DFT results

1. tetragonal zinc titanium nitride in I$\bar{4}$2d, No. 122, P on the N site (PN), substituted fraction x = 1/16: HSE06 hybrid DFT calculated maximum gap around the Fermi energy 1.993 eV, calculated electronic gap between occupied and empty levels 1.993 eV
2. hexagonal Zr$_{5}$Sb$_{3}$Se in P6$_{3}$/mcm, No. 193, Bi on the Sb site (BiSb), substituted fraction x = 1/12: HSE06 hybrid DFT electronic density of states near the Fermi level (within about 0.4 eV) 0.469 states/eV per atom
3. monoclinic Ag$_{2}$CdSiSeTe$_{3}$ in Cm, No. 8: r2SCAN+D3(BJ) electron effective mass m* 0.10 m0
4. Mg2NiBr6 in C2/m: PET-OMat-S+D3(BJ) (machine-learned potential) (remark: without LO-TO splitting) highest Γ-point phonon frequency 298 1/cm
5. rhombohedral SiSb$_{2}$Te$_{4}$ in R$\bar{3}$m, No. 166, 2D sheet, 2-layer: r2SCAN+rVV10 ionization potential 4.5 eV
6. brannerite-type zinc metavanadate: MN12-SX calculated band-gap energy 3.8 eV [observed: band gap = 2.09 eV (powder, diffuse reflectance)]
7. monoclinic V$_{2}$PdAg in C2/m, No. 12: DFT (PBEsol) electronic density of states near the Fermi level (within about 0.4 eV) 1.108 states/eV per atom, arithmetic mean of the Voigt and Reuss shear moduli 83.04 GPa, isotropic Young's modulus in the Voigt–Reuss–Hill (VRH) scheme 217.9 GPa, Poisson's ratio ν$_{H}$ in the Hill approximation 0.312, polycrystalline longitudinal elastic wave velocity v$_{l}$ 5.726 km s⁻¹, transverse acoustic velocity v$_{T}$ in polycrystalline form 2.992 km s⁻¹
8. orthorhombic La$_{2}$AgCu in Pmn2$_{1}$, No. 31, (100) facet, film 7.0 angstroms in thickness: r2SCAN+SOC calculated band-gap energy 0.0 eV
9. Cd4ZnS3Se2 in Cm, (010) surface, 6.2 Å film: DFT (PBEsol) ionization potential 5.8 eV
10. trigonal RhNi$_{2}$Te$_{6}$ in P$\bar{3}$1m, No. 162, (11$\bar{2}$0) facet, film 13.4 angstroms in thickness: r2SCAN meta-GGA electronic density of states near the Fermi level (within about 0.2 eV) 0.481 states/eV per atom
11. Hf2MoRu in P4/mmm, (110) surface, 9.1 Å film: r2SCAN+SOC electronic density of states near the Fermi level (within about 0.2 eV) 1.109 states/eV per atom
12. orthorhombic CoNiGe in Pmc2$_{1}$, No. 26, (100) facet, film 9.4 angstroms in thickness: DFT (PBEsol) net magnetization 0.2 Bohr magnetons per atom
13. monoclinic Mn$_{6}$N in C2/m, No. 12, neutral Mn-on-N antisite (MnN), 28-atom supercell, Mn-rich conditions: HSE06 hybrid DFT (remark: doubtful: it includes the strain energy of another functional's geometry) formation enthalpy 16.5 eV
14. tetragonal Sc$_{4}$BBi$_{2}$ in I4/mmm, No. 139: DFT (PBEsol) electronic density of states near the Fermi level (within about 0.2 eV) 0.694 states/eV per atom, arithmetic mean of the Voigt and Reuss shear moduli 37.03 GPa, isotropic Young's modulus in the Voigt–Reuss–Hill (VRH) scheme 94.59 GPa, C$_{11}$ 160.3 GPa, C$_{12}$ 22.88 GPa, C$_{13}$ 25.79 GPa
15. cubic RuPdAs in F$\bar{4}$3m, No. 216: HISS electronic density of states near the Fermi level (within about 0.4 eV) 0.323 states/eV per atom
16. trigonal Ru$_{4}$Co$_{7}$Ni in P3m1, No. 156, Cu on the Ru site (CuRu) (site 3 of 4), dopant: Cu, 6.25%: DFT (PBEsol) electronic density of states near the Fermi level (within about 0.4 eV) 1.172 states/eV per atom, spin polarisation in the vicinity of the Fermi level -17.14 %, cell spin magnetic moment 38.41 Bohr magnetons, maximum site-projected spin moment 1.724 Bohr magnetons
17. CoCu in R-3m: HSE06 hybrid DFT (remark: doubtful: it includes the strain energy of another functional's geometry) ΔH$_{f}$ 0.1 eV per atom
18. Cs2NiCl5 in I4mm, neutral Cs vacancy, 32-atom cell: N12 cell spin magnetic moment 3 Bohr magnetons, maximum site-projected spin moment 0.537 Bohr magnetons
19. monoclinic K$_{3}$CaHP$_{2}$O$_{8}$ in C2/m, No. 12, As on the P site (AsP), substituted fraction x = 1/8: RS-DDH calculated maximum gap around the Fermi energy 8.738 eV, calculated electronic gap between occupied and empty levels 8.738 eV
20. rhombohedral MnNiF$_{6}$ in R$\bar{3}$, No. 148, (11$\bar{2}$0) facet, film 4.9 angstroms in thickness: r2SCAN+rVV10 (remark: doubtful: it includes the strain energy of another functional's geometry) specific surface energy 1.2 J/m^2
21. orthorhombic SrZn$_{2}$InGa in Imm2, No. 44: r2SCAN meta-GGA calculated band-gap energy 0.0 eV
22. tetragonal Ba$_{2}$LaRh in P4/nmm, No. 129: PET-OMat-S (machine-learned potential) bulk modulus 17 GPa
23. rhombohedral Y$_{8}$GaP$_{3}$Se$_{4}$ in R$\bar{3}$m, No. 166, neutral Se-on-P antisite (SeP), 32-atom supercell, referenced to the pure elements: PET-OMAD-S (machine-learned potential) formation enthalpy -0.4 eV
24. monoclinic ScTaS$_{4}$ in P2/m, No. 10, 2D sheet, 3-layer: HSE06+D3 ionization potential 6.6 eV